Simulation summary

CdHg4S2Se3 (Imm2)
functional: r2SCAN
lattice parameter a: 4.303 Å
b lattice parameter: 4.304 Å
c: 30.21 Å

CaLaPd4Ge2 (#187)
functional: r2SCAN
lattice parameter a: 4.369 Å
c: 9.737 Å
ρ_calc: 7.738 g/cm³
mean NN distance: 2.701 Å
separation of the closest pair of atoms: 2.591 Å

Mn2Cr3AlS8 (#166)
functional: r2SCAN
lattice parameter a: 7.149 Å
c: 17.46 Å

Nb5C2 (C2/c)
functional: r2SCAN
lattice parameter a: 13.88 Å
b lattice parameter: 5.477 Å
c: 5.718 Å
ρ_calc: 7.830 g/cm³
mean NN distance: 2.175 Å
lattice angle β of the conventional cell: 107.6 deg

Ti2GaC (#160), boron substitutional on carbon, 1 in every 7 substituted
functional: r2SCAN
lattice parameter a: 3.072 Å
c: 20.24 Å
mean dopant–neighbour distance over the 6 closest atoms: 2.158 Å
atomic volume change ΔΩ/Ω0: 1.081 %

Mg2PbMnO6 (R3), Bi substituting for Pb, 1 in 4
functional: r2SCAN
lattice parameter a: 5.188 Å
c: 13.91 Å
mean dopant–neighbour distance over the 6 closest atoms: 2.243 Å
atomic volume change ΔΩ/Ω0: 0.603 %

La4HfAs5 (#79), zinc substitutional on arsenic (next to 2 Hf and 4 La), 1 in every 15 substituted
functional: PBEsol
lattice parameter a: 9.354 Å
c: 5.993 Å
mean dopant–neighbour distance over the 6 closest atoms: 3.086 Å
atomic volume change ΔΩ/Ω0: -0.197 %

Co20Al3B6 (Fm-3m), Br substituting for B, 1 in 6
functional: r2SCAN
lattice parameter a: 10.58 Å
mean dopant–neighbour distance over the 8 closest atoms: 2.248 Å
atomic volume change ΔΩ/Ω0: 5.335 %

Ru (R-3m)
functional: r2SCAN
lattice parameter a: 2.699 Å
c: 19.30 Å

YZr4Ru5 (#123), scandium substitutional on yttrium, 1 in every 4 substituted
functional: r2SCAN
lattice parameter a: 3.273 Å
c: 16.46 Å
mean dopant–neighbour distance over the 14 closest atoms: 3.074 Å
atomic volume change ΔΩ/Ω0: -0.871 %

Nb5Te4 (#87)
functional: r2SCAN
lattice parameter a: 10.37 Å
c: 3.707 Å
experiment: a = 10.231, c = 3.719 Å (diffraction)

Ta6WMo5 (Immm), Sc substituting for Ta (next to 7 Mo and 1 W), 16.7% Sc
functional: r2SCAN
lattice parameter a: 4.557 Å
b lattice parameter: 6.469 Å
c: 13.73 Å
mean dopant–neighbour distance over the 8 closest atoms: 2.835 Å
atomic volume change ΔΩ/Ω0: 1.203 %

Zr4CN3 (#123), germanium substitutional on carbon, 1 in every 4 substituted
functional: r2SCAN
lattice parameter a: 3.302 Å
c: 9.361 Å
mean dopant–neighbour distance over the 6 closest atoms: 2.480 Å
atomic volume change ΔΩ/Ω0: 3.587 %

Mg3Sc4Rh (#123)
functional: r2SCAN
lattice parameter a: 3.285 Å
c: 16.08 Å
ρ_calc: 3.402 g/cm³
mean NN distance: 3.014 Å
separation of the closest pair of atoms: 2.789 Å

Mg2Rh3Ge2 (#166)
functional: r2SCAN
lattice parameter a: 4.261 Å
c: 20.96 Å

Mg2HgS3 (Fdd2), Ga substituting for Hg, 1 in 4
functional: r2SCAN
lattice parameter a: 8.062 Å
b lattice parameter: 24.32 Å
c: 11.53 Å
mean dopant–neighbour distance over the 4 closest atoms: 2.323 Å
atomic volume change ΔΩ/Ω0: -0.589 %